Calculations on O6 Sb1 Sn2 V1 in Amm2 (on the lattice of Sn2SbNbO6) with r2SCAN+rVV10 (remark: doubtful) yield an electron band mass of 0.47 m_0.
Experimentally, unstrained CsMgCl3 (P63/mmc) has a band gap of 8.5 eV. With DFT (PBEsol), we obtain for hexagonal perovskite CsMgCl3 (-0.75% uniaxial strain along [0001]) a calculated direct band gap of 4.971 eV.
Calculations on Ca2 H6 Ru1 in Fm-3m with hybrid DFT (HSE06) yield a calculated band-gap energy of 4.0 eV.
Calculations on Al5 Cu1 in R-3c (on the lattice of MoAl5) with DFT (PBE) yield an average nearest-neighbor distance of 2.737 Å and an avg. NN distance at the Cu site (12 neighbors) of 2.796 Å.
Calculations on cubic perovskite CaVO3 (at 2.5 GPa) with DFT (PBE) yield a total magnetic moment per atom of 0.1 Bohr magnetons per atom.
Calculations on Br6 Cs1 K1 Sn2 in P4/mmm with DFT (PBEsol) yield a mean atomic volume of 38 Å³/atom.
With PBE+D3(BJ), we obtain for Ga1 In3 Se4 in Pm (-2.4% uniaxial strain along [100]) a hole conductivity effective mass (directional harmonic mean) of 0.151 m_0, a ΔE vs. the undeformed cell of 3.100 meV per atom and a longitudinal stress in uniaxial tension (+) or compression (−) of -1.440 GPa.
With DFT (PBE), we obtain for As2 Au1 Co1 S2 in P21 (+1.5% biaxial strain in the (010) plane) a unit-cell parameter a of 5.965 Å, a cell length b of 5.849 Å, a lattice parameter c of 6.053 Å, a crystallographic density D_x of 7.389 g cm⁻³, an average nearest-neighbor distance of 2.378 Å and a min. As–1NN distance of 2.337 Å.
With DFT (r2SCAN), we obtain for Al2 Ca1 O6 Sr1 in P4/mmm (-1.5% uniaxial strain along [001]) a calculated band-gap energy of 0.0 eV.
With DFT (PBEsol), we obtain for As2 Ga2 Sc1 Ta1 in F222 a mean atomic volume of 17 Å³/atom.
Calculations on antiperovskite Sr3SnO in Pm-3m (-2% uniaxial strain along [110]) with PET-MAD-S 1.6 (machine-learned potential) (remark: without LO-TO splitting) yield a top zone-centre optical mode of 271 cm^-1.
With DFT (PBE), we obtain for rhombohedral Ni3S2 (+3% biaxial strain in the (0001) plane, other dimensions held) a density of states within about 0.2 eV of the Fermi energy of 0.459 states/eV per atom, a ΔE vs. the undeformed cell of 21.77 meV per atom and an average in-plane stress (σ_xx + σ_yy)/2 (tensile > 0) of 7.845 GPa.
Calculations on Fe1 Mn1 Pt1 in P3m1 with SevenNet-0 (machine-learned potential) (remark: not the ground state) yield a lowest Γ-point phonon frequency excluding acoustic modes (imaginary reported as negative) of 74.03 cm^-1.
Experimentally, unstrained TiO2 (anatase, I41/amd) has a static permittivity of 31 (298 K, at 1 MHz). With DFT (PBEsol), we obtain for anatase TiO2 (+3% shear strain between [100] and [001]) (remark: doubtful: differences from other cells or methods may come from unequal k-meshes, smearings or other settings) a static dielectric constant ε_0 of 48.
With DFT (LDA), we obtain for SrZn2As2 in P-3m1 a formation energy per atom of -0.7 eV/atom.
Calculations on Ge1 Pt2 Si1 in P21/m (+1.5% biaxial strain in the (010) plane) with DFT (PBE) yield a density of states within about 0.2 eV of the Fermi energy of 0.281 states/eV per atom, a ΔE vs. the undeformed cell of 4.446 meV per atom and an average in-plane stress (σ_xx + σ_yy)/2 (tensile > 0) of 2.784 GPa.